zinc-blende indium monophosphide, -1% biaxial strain in the (111) plane / PET-OMat-S (machine-learned potential) / mean κ_lat (T = 300 K) 64.81 W/(m·K) / phonon thermal conductivity perpendicular to the c-axis at 300 K 63.73 W/(m·K) / c-axis component of the lattice thermal conductivity tensor at 300 K 66.96 W/(m·K) / Tr(κL)/3 at 300 K with zero isotopic mass variance 65.45 W/(m·K) [experiment: unstrained InP (cubic, F-43m): thermal conductivity 68 W/(m K) (300 K), thermal conductivity 70 W/(m K); unstrained InP (zincblende, F-43m): thermal conductivity 68 W/(m K) (298 K)]
N₂Sr₂Zn (I4/mmm, tetragonal), +2.25% biaxial strain in the (001) plane / PET-MAD-S 1.6 (machine-learned potential) / mean κ_lat (T = 300 K) 4.010 W/(m·K) / phonon thermal conductivity perpendicular to the c-axis at 300 K 3.664 W/(m·K) / c-axis component of the lattice thermal conductivity tensor at 300 K 4.702 W/(m·K) / Tr(κL)/3 at 300 K with zero isotopic mass variance 4.073 W/(m·K)
layered lithium cobaltate / PET-MAD-S 1.6 (machine-learned potential) / mean κ_lat (T = 300 K) 24.26 W/(m·K) / phonon thermal conductivity perpendicular to the c-axis at 300 K 32.87 W/(m·K) / c-axis component of the lattice thermal conductivity tensor at 300 K 7.041 W/(m·K) / Tr(κL)/3 at 300 K with zero isotopic mass variance 24.71 W/(m·K) [experiment: thermal conductivity 4 W/(m K) (polycrystal, 280 K, steady-state)]
zinc-blende cadmium(II) telluride, -1% uniaxial strain along [111] / PET-OMat-S+D3(BJ) (machine-learned potential) / mean κ_lat (T = 300 K) 4.918 W/(m·K) / phonon thermal conductivity perpendicular to the c-axis at 300 K 4.926 W/(m·K) / c-axis component of the lattice thermal conductivity tensor at 300 K 4.901 W/(m·K) / Tr(κL)/3 at 300 K with zero isotopic mass variance 5.023 W/(m·K) [experiment: unstrained CdTe (F-43m): thermal conductivity 7.5 W/(m K) (300 K); unstrained CdTe (sphalerite, F-43m): thermal conductivity 5.85 W/(m K) (300 K); unstrained CdTe (zincblende, F-43m): thermal conductivity 0.0628 W/(cm K) (approximate)]